Computed values

orthorhombic Co2PtIr2Al3 in #25 / r2SCAN / net magnetization 0.2 μB per atom
trigonal Co3Fe2Pt in #156 / OFR2 / net magnetization 1.8 μB per atom
trigonal MnFe2Co4Pt2 in #156 / r2SCAN / net magnetization 1.9 μB per atom
tetragonal MnCuZn6 in #123, under biaxial strain of +3% in the (001) plane, other dimensions fixed / LDA / net magnetization 0.4 μB per atom
monoclinic Ca2RhZnO6 in #12, under 10 GPa pressure / LDA / net magnetization 0.2 μB per atom
rhombohedral Mn2MoN in #160, -2% biaxial strain parallel to (11-20) / PBEsol / net magnetization 0.3 μB per atom
B20 MnGe, uniaxial strain ε = -1.5% along [001] / HSE12s / net magnetization 1.5 μB per atom; vs measured: unstrained MnGe (cubic B20 (FeSi type), P213): saturation moment per atom 1 μB (ceramic, high-field magnetisation)
tetragonal LaCr2Si2 in #139, uniaxial strain ε = +0.8% along [110] / PBEsol / net magnetization 0.0 μB per atom
trigonal BaMnOsO6 in #149, parallel spin alignment / HSE06 / net magnetization 0.1 μB per atom
MnCo4In3 in R-3m, +1.5% biaxial strain in the (0001) plane, other dimensions held / r2SCAN / net magnetization 1.0 μB per atom
orthorhombic CrAsSiO in #59, magnetic ordering: 90° spiral / PBEsol / net magnetization 0.0 μB per atom
trigonal BeMn2Se2Te in #156 / r2SCAN (remark: not the ground state) / net magnetization 1.7 μB per atom
tetragonal Ba2Cu2CoO2Se2 in #139 / PBEsol / net magnetization 0.2 μB per atom
cubic K2MnI6 in #225 / vdW-DF2 / net magnetization 0.4 μB per atom
Ti3Co3IrAl in C2221 / r2SCAN / net magnetization 0.4 μB per atom
rhombohedral TlCrF6 in #148, +1.5% biaxial strain parallel to (0001) / LDA / net magnetization 0.4 μB per atom
trigonal CoP2O6 in #162 / PBEsol (remark: not the ground state) / net magnetization 0.3 μB per atom
orthorhombic KU2Te6 in #71 / PBEsol / net magnetization 0.4 μB per atom
CeBiTe in P4/nmm, -4.5% biaxial strain in the (100) plane / BEEF-vdW / net magnetization 0.3 μB per atom
trigonal CoIn4Cu5 in #156 / r2SCAN / net magnetization 0.2 μB per atom
monoclinic FeCo2Pt4Ni in #10, +1% biaxial strain parallel to (100) / N12 / net magnetization 1.1 μB per atom
Pt4NiAg in P4/mmm, spins alternating (100) planes / BEEF-vdW / net magnetization 0.0 μB per atom
cubic MgSrCaFeO6 in #216 / OFR2 / net magnetization 0.4 μB per atom
YMn2C2 in I4/mmm, spins ferromagnetic / PBEsol / net magnetization 0.2 μB per atom